Computed values

Formula; Space group; System; Method; Remark; Result; expt.
chalcopyrite MgSnP2; -; -; r²SCAN; -; atomic volume 25 Å^3/atom; -
Ba2RhAu; Amm2, No. 38; -; r2SCAN+rVV10; -; atomic volume 30 Å^3/atom; -
SrCoGa4; Pmma; (101) surface, no spin; GGA-PBEsol; -; specific surface energy 1.2 J/m²; -
cubic spinel ZnGa2O4; -; -; HISS; -; "HISS-predicted energy gap 5.47 eV; computed difference between the lowest direct and fundamental band gaps (E_dir − E_g) in HISS 0.23 eV"; -
Sc3AlN2; P63/mmc, No. 194; -; HSE; "without scattering by electrons; metallic, and in good metals electrons carry most of the heat; the lattice part leaves out scattering by electrons, so may be too high"; "a-axis lattice thermal conductivity at 300 K (BTE, HSE06) 13.42 W m⁻¹ K⁻¹; phononic thermal conductivity κ_ph parallel to the crystallographic b axis at 300 K from the BTE at the HSE06 level 13.42 W m⁻¹ K⁻¹; HSE06 κ_ph(300 K) along the crystallographic c axis from the Peierls–Boltzmann equation 7.84 W m⁻¹ K⁻¹; isotopically pure mean κ_L at 300 K (HSE06, BTE) 11.56 W m⁻¹ K⁻¹; largest principal value of the lattice thermal conductivity tensor at 300 K (HSE06, phonon BTE) 13.42 W m⁻¹ K⁻¹"; -
Ga4SnAs2Se; I-42m, No. 121; (102) facet; r2SCAN+rVV10; -; IP 5.0 eV; -
Ho5S7; C2/m; -; r2SCAN, from the Fermi surface; -; average plasma frequency ω_p 2.23 eV; -
Nd3Te4; I4/mmm, No. 139; -; r2SCAN, at 300 K with vibrations; -; V(300 K) from r2SCAN with phonon contributions 36.41 Å^3/atom; Nd3Te4 (I-43d): volume = 29.95 Å³/atom (diffraction)
CaLaZn10; P6/mmm, No. 191; -; r²SCAN; -; atomic volume 17 Å^3/atom; -
Pd2BiTe; P-6m2, No. 187; start: PBEsol; G0W0@PBEsol; -; "τ_e at 2 eV (G₀W₀, PBEsol starting point) 7.2 fs; PBEsol+G₀W₀ inelastic mean free path (IMFP) of 2 eV electrons 4.9 nm; G0W0/PBEsol hot-hole lifetime at 2 eV 7.7 fs; hole IMFP at 2 eV from PBEsol-based G0W0 1.8 nm; PBEsol+G₀W₀ inelastic mean free path (IMFP) of 5 eV electrons 2.0 nm"; -
Ag6MnCl12; R-3, No. 148; (0001) facet; r2SCAN+rVV10; -; electron work function 6.6 eV; -
La12Ni6Pb; Im-3, No. 204; (211) facet, ISPIN = 1; r²SCAN; -; specific surface energy 0.9 J/m²; -
ilmenite-type LiAsO3; -; -; HSE06+D3; -; enthalpy of formation -1.7 eV/atom; -
Li4Sr3Ge2N6; C2/m; -; r2SCAN, Reuss's bound at 300 K; -; bulk modulus in the Reuss approximation at T = 300 K from the r2SCAN meta-GGA 84.8 GPa; -
o-HfO2; Pca21, No. 29; (210) facet; r2SCAN+rVV10; -; specific surface energy 1.9 J/m²; -
ZnHfN2; P3m1; -; Boltzmann equation in the hybrid HSE06; -; "relative weight of the Wigner coherence term in κ_lat at 300 K (BTE with the HSE06 hybrid functional) 2.04 %; κ_L anisotropy (max/min) at 300 K from the HSE06 phonon BTE 1.17; lowest principal lattice thermal conductivity (LTC) at 300 K from an HSE06 phonon BTE calculation 9.08 W m⁻¹ K⁻¹; mean frequency-normalised phonon linewidth at 300 K from HSE06 Boltzmann transport 2.91 %; orientationally averaged κ_ph at T = 300 K from the BTE with HSE06 force constants 10.08 W m⁻¹ K⁻¹; orientation-averaged phonon thermal conductivity at 300 K for a crystallite size of 20 nm, calculated with the HSE06 hybrid functional 3.97 W m⁻¹ K⁻¹"; -
Sc5S7; C2/m, No. 12; -; r²SCAN; -; "spectral bandwidth of optical hyperbolicity 0.41 eV; C* 11; CIE L* 56; a* 0.00; b* -11; plasma energy (minimum over polarisation directions) 0.87 eV"; -
Co3Be2B; Cmmm, No. 65; -; the RPA on formation and cohesion (on r2SCAN's orbitals); from ferromagnetic hcp Co; ΔE_f^RPA -0.25 eV/atom; -
olivine-type Ca2SiSe4; -; -; HSE; -; net magnetization 0.0 μB per atom; -
orthorhombic antiperovskite Sr3SiO; -; -; r2SCAN+rVV10, averaged at 300 K; -; average effective mass of holes 0.26 m_0; -
B1 CdS; -; temperature: 600, bands: hse06, carriers: holes, doping: 21; AMSET without the carriers' screening of phonons (r2SCAN's bands fitted to HSE06's, with spin-orbit coupling); -; "Seebeck coefficient calculated with AMSET at 600 K and a hole concentration of 10²¹ cm⁻³ 195 uV/K; peak thermoelectric power factor (PF) for holes calculated with AMSET at 600 K 67.5 μW/(cm K²); p-type PF_max (AMSET, best axis, 600 K) 67.5 μW/(cm K²); AMSET peak σS² along the most favorable axis divided by σS² along the least favorable axis at equal p-type doping and 600 K 1.0; p-type zT_max at 600 K for an assumed κ_lat 1.90"; -
Ba2PdGa7; P4mm; -; r²SCAN; -; "ρ 6.51 g cm⁻³; energy above the convex hull of competing phases 10 meV atom⁻¹; E_coh 3.36 eV/atom; Fermi-level density of states 0.37 per eV per atom"; -
chalcopyrite BeSiAs2; I-42d; -; ensemble Monte Carlo (on r2SCAN's valleys corrected by HSE06); -; electron drift velocity under an applied field of 100 kV/cm 1.14 10⁷ cm/s; -
USe2Br2; P-1, No. 2; -; r2SCAN+rVV10; -; computed band gap E_g 1.0 eV; -
Mg(OH)F; Pnma, No. 62; -; HSE; -; computed band gap E_g 6.8 eV; -
MgNiGe; Pnma, No. 62; -; r²SCAN; -; enthalpy of formation -0.4 eV/atom; -
Lu3Mn3Ga2Si; P-62m, No. 189; -; r²SCAN; -; "G 62 GPa; E 149 GPa"; -
Hf15SiO32; P1, No. 1; -; r²SCAN; -; net magnetization 0.0 μB per atom; -
Sr2BN2Br; R-3m, No. 166; -; HSE; -; enthalpy of formation -1.5 eV/atom; -
CsYP4O12; C2/c, No. 15; -; the Bethe-Salpeter equation (on r2SCAN's bands); -; "BSE-calculated electron–hole binding energy of the lowest-lying spin-singlet exciton 1.077 eV; first bright exciton energy above S_1 383 meV; offset above S_1 of the lowest singlet exciton that is not optically dark 0.000 meV; total oscillator strength per unit volume of the lowest-energy bright exciton 0.19 per nm³; lowest bright exciton oscillator strength for optimally polarised light 0.56 per nm³; ΔE_ST 90.0 meV"; -
B2 MnZn; Pm-3m, No. 221; -; r²SCAN; -; atomic volume 14 Å^3/atom; volume = 14.47 Å³/atom (diffraction)
ilmenite-type ZnSnO3; R-3, No. 148; -; r2SCANh; -; atomic volume 11 Å^3/atom; -